| Formula | Symmetry | System | Functional | Remark | Result | lab value |
|---|---|---|---|---|---|---|
| In5Ga3Se8 | Pm, No. 6 | - | r2SCAN+D3(BJ) | - | lattice constant a 6.791 Å; unit-cell parameter b 3.915 Å; c-axis lattice parameter 16.62 Å | - |
| Cd2SeTe (100) | P4/nmm, No. 129 | 8.3 Å slab | DFT-r2SCAN | - | ionization potential (IP) 5.07 eV | - |
| Mg2PbSnS4 | P2/m, No. 10 | neutral interstitial Sn (Sn(i)), supercell size: 32 atoms, reference: pure elements | DFT-HSE06 | - | formation energy E_f 2.99 eV | - |
| CdIn4Sb4S (11-20) | R3m, No. 160 | 6.8 Å slab | r2SCAN+D3(BJ)-ATM | - | electron affinity χ 4.27 eV | - |
| ZrNbSn2S8 | Pm, No. 6 | In atom occupying a Sn lattice site (InSn) (site 2 of 2), 1-in-8 replacement | mBEEF | - | N(E) within ~0.4 eV of EF 0.193 states/eV per atom | - |
| MgZn3Se3Te | P3m1, No. 156 | Sb atom occupying a Te lattice site (SbTe), 1-in-4 replacement | DFT-HSE06 | doubtful: it includes the strain energy of another functional's geometry | substitution energy E_sub 1.76 eV | - |
| Nb2Ru | I4/mmm, No. 139 | neutral missing Ru atom (VRu), 27-atom host supercell, Ru-rich regime | DFT-HSE06 | doubtful: it includes the strain energy of another functional's geometry | formation energy E_f 2.82 eV | - |
| Zn3Ta2O8 | C2/c, No. 15 | - | mBJ | - | theoretical widest gap in the density of states around EF 5.347 eV; theoretical electronic gap between occupied and empty levels 5.347 eV | band gap 4.5 eV (powder, UV-Vis diffuse reflectance) |
| ScAg5 | Amm2, No. 38 | - | TM | - | N(E) within ~0.4 eV of EF 0.529 states/eV per atom | - |
| SrNiCuGa | R3m, No. 160 | Zn atom occupying a Cu lattice site (ZnCu), 1-in-8 replacement | r2SCAN+SOC | doubtful: it includes the strain energy of another functional's geometry | substitution energy E_sub -0.21 eV | - |
| K3VO4 (100) | I-42m, No. 121 | 8.3 Å slab | DFT-PBEsol | - | surface energy per unit area 0.47 J/m² | - |
| L12 AuCu3 | - | - | DFT-r2SCAN | - | N(E) within ~0.2 eV of EF 0.257 states/eV per atom; Fermi-surface average of vF 9.003 10⁵ m/s | - |